Calculated properties

At the r2SCAN level, Ti₄PAsBiSb in P2/m, monoclinic (+3% isotropic strain within the (001) plane) shows a maximum distance from P to its first-shell neighbors of 2.465 Å and a strain along the (001) plane normal of -2.736 %. At the r²SCAN+D3(BJ) level, Ga2PbBr6 in R3 (-3% biaxial strain in the (0001) plane) shows a min. optical phonon freq. at Γ (imag. as negative) of 22.19 cm-1. At the optB88-vdW level, Sc₂HfAg in P4/mmm, tetragonal shows a formation energy per atom of -0.16 eV/atom. According to MACE-MPA-0 (machine-learned potential), LaLuS₂ in P4/mmm, tetragonal has a C44 of 26.12 GPa and a ν_H of 0.296. According to r2SCAN, CaPdAl₆ in P4/mmm, tetragonal ((001)-plane biaxial strain: -2.4%, cell clamped out of plane) has a mean nearest-neighbour (NN) spacing of 2.602 Å, a min. Pd–1NN distance of 2.525 Å and a maximum distance from Pd to its first-shell neighbors of 2.525 Å. According to PET-OMat-S (machine-learned potential), HfAl₅ in Cmmm, orthorhombic (+1% strain applied along the [001] axis) has a volume per atom of 17.0 Å3/atom. At the PBEsol level, CdSnGeZnO4 in Pm (remark: doubtful) shows a total (electronic + ionic) dielectric constant of 22.4. At the BEEF-vdW level, SrHgSn in P63mc (-2% uniaxial strain along [0001]) shows a volume per atom of 30.7 Å3/atom. According to r2SCAN, Hf₂GaN in R3m, rhombohedral (external pressure of 5 GPa) has a phonon-limited basal-plane resistivity at 300 K of 18.20 μΩ-cm, an e-ph resistivity at 300 K (I ∥ c) of 35.14 μΩ-cm, a λ of 0.369 and an electron mean free path at 300 K of 7.631 nm. At the PET-MAD-S 1.6+D3(BJ) (machine-learned potential) level, In₂AsBi in I4̄2d, tetragonal shows a C44 of 29.08 GPa, a ν_H of 0.302, a polycrystalline longitudinal sound velocity of 3.391 km/s, a transverse sound velocity v_t of the polycrystalline aggregate of 1.805 km/s and a Debye temperature Θ_D from the average sound velocity of 188.3 K. According to MGGAC, RaInO₆I in P312, trigonal (remark: doubtful) has a directional harmonic mean hole mass ⟨1/m_h*⟩⁻¹ of 2.974 m_e. According to HSE12s, CaSc2Pt3 in P4/mmm has a calculated E_g of 0.00 eV. According to HSE06, MgLa₂Zn in P4/mmm, tetragonal has an electronic density of states near the Fermi level (within about 0.2 eV) of 0.679 states/eV per atom, an avg. Fermi velocity v_F of 3.623 10⁵ m/s, a G_VRH of 22.61 GPa, a Hill-averaged Young's modulus of 56.81 GPa, a C11 of 57.06 GPa and a C12 of 36.34 GPa. According to HSE06, PdPtNi₂ in P4/mmm, tetragonal (in the unit cell of FePtNi₂) has a calculated E_g of 0.00 eV. At the optPBE-vdW level, HfMg in P4/nmm, tetragonal shows a volume per atom of 22.6 Å3/atom. According to AM05, Au in R3̄m, rhombohedral has a calculated E_g of 0.00 eV. Measurements on Au (Fm-3m) find a band gap of 0 eV (a metal, no gap).